Simulation summary

In2Sb2S3Te3 (P2/m, #10) / optB88-vdW (remark: doubtful: it includes the strain energy of another functional's geometry) / enthalpy of formation: -0.3 eV per atom
As4Se3 (R-3m, #166) / r2SCAN+D3(BJ) / unit-cell edge length a: 3.747 Å / lattice parameter c: 39.45 Å / theoretical density: 5.574 g cm⁻³ / average nearest-neighbour interatomic distance: 2.610 Å
CaIr2In9 (P6/mmm, #191) / PBEsol / enthalpy of formation: -0.2 eV per atom
K2CoF6 (Fm-3m, #225) / r2SCAN / V/N: 15 Å3/atom
dimorphite (As4S3) (Pnma, #62) / HSE06+D3 / V/N: 29 Å3/atom; vs measured: volume 26.08 Å³/atom (diffraction)
SrCo3V4O12 (Im-3) / PET-OMat-S (machine-learned potential) / lowest Γ-point phonon frequency excluding acoustic modes (imaginary reported as negative): -285.6 cm^-1
GeTe3 (P4/mmm, #123) / LDA (remark: doubtful) / electronic density of states near the Fermi level (within about 0.2 eV): 0.407 states/eV per atom / average Fermi velocity: 10.72 10⁵ m/s
Sn2S2SeTe (P21/m, #11) / PET-OMat-S (machine-learned potential) (remark: doubtful: it relaxed to a cell whose proportions differ from the given one's by over 8%) / lowest Γ-point phonon frequency excluding acoustic modes (imaginary reported as negative): 31.25 cm^-1
Ga5Sb2AsTe3 (Pmm2), on the lattice of Ga5Sb2AsSe3 / HSE06 / calculated VBM–CBM gap: 0.5 eV
C4H5N3O2 (P1), +2% uniaxial strain along [010] / rVV10 / hole effective mass mh* harmonically averaged over directions: 1.604 m_e / energy difference ΔE with respect to the unstrained lattice: 0.391 meV/atom / longitudinal stress in uniaxial tension (+) or compression (−): 0.608 GPa
MnNiZn6 (Fm-3m, #225) / r2SCAN (remark: not the ground state) / net spin moment: 0.3 μB per atom
Kr (P63/mmc, #194), under an applied pressure of 2 GPa / HSE06+D3 / calculated minimum direct band gap: 8.849 eV / hole effective mass mh* harmonically averaged over directions: 1.566 m_e; vs measured: Kr (solid, Fm-3m) at ambient pressure: band gap 11.7 eV (20 K, optical absorption)
ZrPdAuTl (F-43m, #216) / r2SCAN / V/N: 19 Å3/atom
Co4Pd (I4/mmm, #139) / MEAM (force field) / G_Hill: 105.0 GPa / VRH-averaged elastic modulus E: 271.8 GPa / elastic constant C11: 370.0 GPa / elastic constant C12: 141.8 GPa / elastic constant C13: 159.4 GPa / elastic constant C33: 327.9 GPa
LuPt5 (P6/mmm, #191) / PET-OMat-S (machine-learned potential) / V/N: 18 Å3/atom
CH8N4O4Te (P-1, #2), -1% biaxial strain parallel to (100) / RS-DDH / calculated minimum direct band gap: 6.187 eV